DFT results

Task: estimate the DFT-r2SCAN result for parkerite-type Bi2Rh3S2.
Answer: volume per atom 20.1 Å³/atom

Task: estimate the DFT-r2SCAN result for WC-type TaC in P-6m2 (no spin).
Answer: volume per atom 11.5 Å³/atom
Measurements on TaC (Fm-3m) find a volume of 11.04 Å³/atom (diffraction).

Task: estimate the DFT-r2SCAN result for Pt2Mo-type Ni2V.
Answer: volume per atom 11.1 Å³/atom
Experimentally, it has a volume of 11.57 Å³/atom (diffraction).

Task: estimate the DFT-r2SCAN result for CoLi3Ni4O8 in C2/m, #12.
Answer: volume per atom 8.4 Å³/atom

Q: What does r²SCAN+U give for KNiO4Sb in Cm, #8?
A: The volume per atom is 14.4 Å³/atom.

Task: estimate the r²SCAN+rVV10 result for Cu2HgSiTe2Se2 in Fmm2.
Answer: volume per atom 24.9 Å³/atom

Q: What does DFT-r2SCAN give for Ba24Mo7NiO48 in P1, #1?
A: The volume per atom is 16.1 Å³/atom.

Q: What does DFT-r2SCAN give for Hf2Mn3Ni in R-3m, #166?
A: The volume per atom is 15.5 Å³/atom.

Q: What does DFT-r2SCAN give for Ba2CuHgO4 in P4/mmm, #123?
A: The volume per atom is 18.2 Å³/atom.

Q: What does DFT-r2SCAN give for Bi3O6Sc in Cc, #9 (spin-unpolarized)?
A: The volume per atom is 16.2 Å³/atom.

Task: estimate the DFT-r2SCAN result for HgMgSe2 in I-42d, #122.
Answer: volume per atom 27.7 Å³/atom

Q: What does DFT-r2SCAN give for C4FTh5 in C2/m, #12?
A: The volume per atom is 19.1 Å³/atom.

Task: estimate the r²SCAN+rVV10 result for La5Se8Sr in I-4, #82.
Answer: volume per atom 26.8 Å³/atom

Task: estimate the r²SCAN+rVV10 result for CuNb2Te4 in P21/m.
Answer: volume per atom 24.4 Å³/atom

Q: What does DFT-r2SCAN give for Au2LaPd4 in I4/mmm, #139?
A: The volume per atom is 18.3 Å³/atom.

Q: What does r²SCAN+rVV10 give for HgMgTe2 in I-42d, #122?
A: The volume per atom is 34.0 Å³/atom.